Compound	Symmetry	System	Theory	Remark	Result	experiment
CrNaTe$_2$	R-3m	-	PET-OMat-S (machine-learned potential)	-	softest optical mode frequency at q = 0 (negative if unstable) -68.43 cm-1	-
C$_2$Gd	C2/c	-	HSE06	-	softest optical mode frequency at q = 0 (negative if unstable) 83.62 cm-1	-
NpSi$_3$	P4/mmm	-	PBEsol	-	length of lattice vector a 3.980 Å; lattice constant c 3.929 Å; theoretical density 8.573 g/cm3; nearest-neighbor distance averaged over all atoms 2.796 Å	-
Ag2Te2Se	C2/m	-4.5% biaxial strain in the (001) plane	PBEsol	-	atomic volume 24.2 A^3/atom	-
Cs$_2$F$_6$LiN	Fm-3m	at 3 GPa	G0W0+BSE	-	E$_b$^exc of the direct-exciton ground state 2.311 eV; E$_X$ (lowest bright state) 3.654 eV; n at 589 nm including e–h interaction 1.823	-
delafossite AgO$_2$Sc	-	-	PBEsol	-	K$_0$ 137 GPa	-
Al$_3$Rh$_2$	P-3m1	-	optPBE-vdW	-	DOS within ~0.2 eV of E$_F$ 0.570 states/eV per atom	-
BPt	I4/mmm	+1.8% shear strain between [110] and [001]	PET-OMat-S (machine-learned potential)	-	strain energy per atom 0.720 meV per atom; shear stress component 0.928 GPa	-
KAuCl4	C2/c	on the lattice of RbAuCl4	r2SCAN	-	computed bandgap energy 2.18 eV	-
C3HBrTe3	P21/c, monoclinic	at 4 GPa	rVV10	-	atomic volume 20.3 A^3/atom	-
Mo$_3$Nb$_4$Ru$_2$	P-3m1	-	WC	-	DOS within ~0.2 eV of E$_F$ 0.675 states/eV per atom	-
Pd$_2$Sc$_2$Sn	P4/mbm	-	r2SCAN	-	atomic volume 19.1 A^3/atom	-
Nb$_2$Ta$_5$W	Imm2	-	BEEF-vdW	-	computed bandgap energy 0.00 eV	-
C$_{46}$H$_{44}$N$_6$O$_2$	P-1	-	DD-RSH-CAM	-	computed E$_g$ (direct) 1.792 eV	-
OSc$_2$Zn	R-3m	on the lattice of MgSc2O	HSE06	-	Debye temperature from elastic wave velocities 422.7 K	-
K2CdSnI6	R3	-2% biaxial strain in the (0001) plane	HSE06	-	atomic volume 42.7 A^3/atom	-
PdPtZr$_{10}$	C2/m	-	EAM (force field)	-	G$_{VRH}$ 24.23 GPa; Young's modulus (Voigt–Reuss–Hill average) 67.84 GPa; ν$_{VRH}$ 0.400; longitudinal sound velocity v$_l$ (polycrystalline) 4.378 km s⁻¹; S-wave velocity of the polycrystalline material 1.787 km s⁻¹; Debye temperature from elastic wave velocities 214.5 K	-
AuIn$_3$La$_3$Pt$_2$	P-62m	-	r2SCAN	-	softest optical mode frequency at q = 0 (negative if unstable) 59.99 cm-1	-
ferrocene (C$_{10}$H$_{10}$Fe)	P2$_1$/c	-	r2SCAN+D3(BJ)	without LO-TO splitting	ω$_{max}$(Γ) 3247 cm-1	highest zone-centre phonon = 3101 cm⁻¹ (single crystal, 295 K, ATR-FTIR)
CoCu$_3$Ni$_4$	P2/m	+1% biaxial strain in the (001) plane	PET-OMat-S (machine-learned potential)	-	strain energy per atom 2.436 meV per atom; mean in-plane normal stress in the tension-positive convention 3.404 GPa	-
F$_5$FrKMn	Pmmm	+5.4% shear strain between [001] and [100]	AK13	-	largest local magnetic moment (spin contribution) 3.787 Bohr magnetons	-
C$_{12}$H$_{24}$N$_2$S$_2$	P-1	at 3 GPa	HSE06+D3(BJ)	doubtful: the cell isn't fully relaxed	computed E$_g$ (direct) 2.973 eV; hole eff. mass (directional harmonic avg.) 4.224 m_0	-
Pd$_4$W	I4/m	-	r2SCAN	doubtful: it includes the strain energy of another functional's geometry	formation energy per atom -0.07 eV per atom	-
HfO$_8$Ti$_3$	P2	-	r2SCAN	-	avg. NN distance at the Ti site (7 neighbors) 2.147 Å	-